DFT results

vdW-DF-cx predicts that Al2InAs2Sb in P3m1, trigonal has an E_f of -0.3 eV/atom.

rev-vdW-DF2 predicts that SnGe7 in Pmm2, orthorhombic (+1.6% (001) biaxial strain, out-of-plane dimension fixed) has a calculated bandgap of 0.0 eV. Experiment gives SnGe7 (alloy, Fd-3m) a band gap of 0.49 eV (film, 4 K, photoluminescence peak).

DFT (PBEsol) predicts that Nb3CN2 in C2/m (+3.6% uniaxial strain along [001]) has a calculated bandgap of 0.0 eV.

DFT (PBEsol) predicts that InBNSb in P3m1 (-0.75% biaxial strain in the (11-20) plane) has a unit-cell parameter a of 3.582 angstrom, a c of 6.066 angstrom, a ρ of 6.401 g/cm3, an average distance from each atom to its closest neighbor of 1.888 angstrom, a shortest Sb–neighbor distance in the first coordination shell of 2.287 angstrom and a maximum first-shell Sb–neighbour separation r_max of 2.290 angstrom.

DFT (PBE) predicts that CrMo2NbN4 in P2/m, monoclinic has an E_f of -0.6 eV/atom.

PET-OMAD-S (machine-learned potential) gives PtPdGeSi in Pm, monoclinic (under an applied pressure of 5 GPa) a V/N of 15 Å^3/atom.

rVV10 predicts that MgGe2PbO5 in P3m1, trigonal (under an applied pressure of 0.5 GPa) has a unit-cell parameter a of 3.359 angstrom, a c of 13.71 angstrom, a ρ of 5.662 g/cm3 and an average distance from each atom to its closest neighbor of 2.120 angstrom.

PET-OMat-S (machine-learned potential) gives TaSbO5 in Pm, monoclinic (under an applied pressure of 12 GPa) a V/N of 13 Å^3/atom.

DFT (PBE) predicts that cubic GaSb (at the lattice parameters of AlSb) has a G_Hill of 28.19 GPa, a Young's modulus (Voigt–Reuss–Hill average) of 69.38 GPa, a single-crystal elastic constant C11 of 69.87 GPa, a single-crystal elastic constant C12 of 29.46 GPa, a single-crystal elastic constant C44 of 35.24 GPa and a Poisson's ratio νH in the Hill approximation of 0.231. As measured, unstrained GaSb (F-43m) has a shear modulus of 34.2 GPa (isotropic average of measured elastic constants) and a C44 of 43.16 GPa (single crystal, 298 K). As measured, unstrained GaSb (cubic, F-43m) has a C11 of 88.4 GPa (single crystal) and a C12 of 40.3 GPa. As measured, unstrained GaSb (sphalerite, F-43m) has a Poisson's ratio of 0.3. As measured, unstrained GaSb (zincblende, F-43m) has a Young's modulus of 88 GPa (isotropic polycrystal average).

DFT (PBE) gives TiGeO4 in P21/c, monoclinic a V/N of 10 Å^3/atom.

DFT (PBE) predicts that rhombohedral FeBiO3 in R3c, rhombohedral (under an applied pressure of 20 GPa) has a V/N of 11 Å^3/atom. When FeBiO3 (R3c) at ambient pressure is measured, the volume is 12.46 Å³/atom (298 K, diffraction).

DFT-LDA gives Ga4ZnCdO8 in F-43m, cubic (remark: doubtful) a hole eff. mass (directional harmonic avg.) of 1.843 mₑ.

DFT (PBEsol) predicts that LuRbF4 in R-3m, rhombohedral has a lowest zone-center optical phonon frequency (negative if imaginary) of 64.03 1/cm, a mean electronic dielectric constant ε∞ of 2.280, a n_avg (long-wavelength limit, mean over directions) of 1.510 and a ne − no of 0.010.

DFT (PBE) gives Sn2SiC in Pmm2, orthorhombic an E_f of 0.5 eV/atom.

DFT (PBEsol) gives Ta3HfO8 in Pmmm, orthorhombic a unit-cell parameter a of 2.973 angstrom, a unit-cell parameter b of 6.895 angstrom, a c of 6.962 angstrom, a ρ of 9.881 g/cm3, an average distance from each atom to its closest neighbor of 2.021 angstrom and a shortest O–neighbor distance in the first coordination shell of 2.001 angstrom.

RPBE gives TiSi2O6 in C2, monoclinic ((001) biaxial strain, ε = -0.75%) a V/N of 15 Å^3/atom.

HSE06 hybrid DFT predicts that ZrHf3O8 in Amm2, orthorhombic has a calculated bandgap of 6.1 eV.

PET-MAD-S 1.6 (machine-learned potential) gives PdPtTe4 in P2/m, monoclinic (remark: without LO-TO splitting) a maximum zone-center phonon frequency (no LO-TO splitting) of 179 1/cm.

TPSS predicts that Pd2TaHfSi4 in Pm, monoclinic ((100) biaxial strain, ε = +1%) has a N(E) within ~0.2 eV of EF of 0.306 states/eV per atom.

DFT (PBEsol) predicts that Al2Cu3Ru3 in R-3m, rhombohedral has an E_f of -0.1 eV/atom.

MACE-MPA-0 (machine-learned potential) predicts that Ta2CaO6 in P42/mnm, tetragonal has a lowest zone-center optical phonon frequency (negative if imaginary) of 40.14 1/cm.

PET-OMAD-S (machine-learned potential) gives rock-salt ScN in Fm-3m, cubic a V/N of 11 Å^3/atom. As measured, ScN (Fm-3m) has a volume of 11.46 Å³/atom (diffraction).

MACE-MPA-0 (machine-learned potential) predicts that GaCu2InO4 in C2/m has a lowest zone-center optical phonon frequency (negative if imaginary) of 83.59 1/cm.

r2SCAN meta-GGA gives CrMoSi2 in P21, monoclinic a N(E) within ~0.2 eV of EF of 0.817 states/eV per atom.